Computed values

| Formula | Space group | System | Functional | Magnetic moment per atom [μ_B/atom] | lab value |
|---|---|---|---|---|---|
| MnPtNi6 | P4/mmm | - | DFT-LDA | 0.70 | - |
| BeMn2S2Se | P3m1 | on the lattice of BeZn2S2Se | r2SCAN meta-GGA | 1.66 | - |
| PtCoNiAl | P4mm | at the lattice parameters of TiCoNiAl | DFT (PBE) | 0.38 | - |
| SrFeO2 | P4/mmm | - | PW91 | 1.00 | - |
| HfVO4 | R-3m | - | AM05 | 0.17 | - |
| Ni2MnIn | P4/mmm | - | DFT (PBE) | 1.03 | Ni2MnIn (Fm-3m): saturation moment per atom = 1.085 μB (low-temperature magnetization) |
| MnFe4Co5 | P2/m | - | r2SCAN+rVV10 | 2.20 | - |
| La2TiVO6 | Fm-3m | - | HSE06 hybrid DFT | 0.30 | - |